formula, space group, system, theory, volume per atom [Å³ per atom], measured
lithium orthotantalate, C2/m, "(001) biaxial strain, ε = -1%", DFT-r2SCAN, 9.2, unstrained Li3TaO4 (C2/c): volume = 9.39 Å³/atom (diffraction)